Calculated properties

A W(Nb) center in NaBaHfNbO6 in F-43m (1 of 4 replaced) was studied in HSE06, where its computed largest energy gap near the Fermi level equals 3.386 eV and its computed energy gap between occupied and unoccupied states equals 0.000 eV.
Y2ScN3 in Cmc2_1 was studied in r²SCAN+D3(BJ), where its computed largest energy gap near the Fermi level equals 1.246 eV and its computed energy gap between occupied and unoccupied states equals 1.246 eV.
Rh substituting for Nb in LaNbO4 in I41/a (1 in 8) was studied in DD-r²SCANH (remark: doubtful), where its computed largest energy gap near the Fermi level equals 3.520 eV. Experiment gives undoped LaNbO4 (monoclinic fergusonite, C2/c) a band gap of 4.35 eV (powder, UV-vis diffuse reflectance).
Within r²SCAN+rVV10, a neutral V(Al) center (site 2 of 2) in Sc4Al3N7 in C2/m (42-atom supercell) (remark: doubtful: the moment doesn't fit the electron count, so bands are partly filled on this k-mesh) is found to have a computed largest energy gap near the Fermi level of 1.244 eV and a computed energy gap between occupied and unoccupied states of 0.000 eV.